First-principles data

SevenNet-0 (machine-learned potential) run on orthorhombic Ti3V3Mo2WCo3 (space group Imm2) finished: G_Hill = 32.93 GPa, Young's modulus (Voigt–Reuss–Hill average) = 93.73 GPa, highest Γ-point phonon frequency of the simulation cell = 257.1 1/cm, TiVMoCo–TiVWCo mixing energy (F-43m endmembers as reference) = -3.038 meV atom⁻¹, ν (Hill average) = 0.423, polycrystalline P-wave velocity = 5.421 km/s
r2SCAN meta-GGA run on Sb3Se2 (space group R-3m), -3.6% biaxial strain in the (0001) plane, other dimensions held (remark: without LO-TO splitting) finished: highest optical phonon frequency at Γ = 197 1/cm
TPSS run on cubic TiZrMoIr intermetallic (space group F-43m) finished: formation energy per atom = -0.54 eV/atom
MACE-MPA-0 (machine-learned potential) run on monoclinic magnesium niobium oxide (Mg3Nb2O8) (space group C2/m), -4.5% uniaxial strain parallel to [001] (remark: without LO-TO splitting) finished: highest optical phonon frequency at Γ = 809 1/cm
MACE-MPA-0+D3(BJ) (machine-learned potential) run on monoclinic PbCl4 (lead tetrachloride) (space group C2/c), at a pressure of 1.5 GPa finished: atomic volume = 27.4 Å³/atom; vs experimental value: PbCl4 (C2/c) at ambient pressure: volume = 30.40 Å³/atom (150 K, diffraction)
r2SCAN meta-GGA run on MgPb2Se3 (space group P-3m1), -1.2% biaxial strain in the (0001) plane finished: harmonic average of the effective mass of holes over crystal directions = 0.206 m0, strain energy = 2.157 meV atom⁻¹, mean in-plane stress (negative in compression) = -1.076 GPa
PET-OMat-S (machine-learned potential) run on tetragonal HfZrLiZn intermetallic (space group P4mm) finished: B0 = 78 GPa
HISS run on CsCl-type PdAl finished: calculated bandgap energy = 0.00 eV
r2SCAN+D3(BJ) run on monoclinic CsRb3HFBr2 (space group Pm) (remark: doubtful: it includes the strain energy of another functional's geometry) finished: formation energy per atom = -1.84 eV/atom
r2SCAN meta-GGA run on tetragonal Al4Pb intermetallic (space group I4/m) finished: formation energy per atom = 0.28 eV/atom
DFT (PBEsol) run on trigonal AuAg2Sn intermetallic (space group P3m1) finished: ρλ along the c-axis = 11.79 10⁻¹⁶ Ω m²
DFT (PBEsol) run on tetragonal Cs3Au2Cl2Br3 (space group I4/mmm) finished: formation energy per atom = -1.13 eV/atom
GFN1-xTB (tight binding) run on rhombohedral bismuth telluride (space group R-3m) finished: lowest ω_opt(Γ) (< 0 if imaginary) = 46.08 1/cm
WC run on cubic sodium barium mercury antimonide (NaBaHgSb) (space group F-43m) finished: CBM effective mass = 0.19 m0
r2SCAN meta-GGA run on rhombohedral scandium indium sulfide (ScInS2) (space group R3m) finished: calculated bandgap energy = 0.53 eV
r2SCAN+D3(BJ) run on monoclinic lithium scandium yttrium selenide (Li2ScYSe4) (space group P2/m) (remark: doubtful) finished: CBM effective mass = 0.56 m0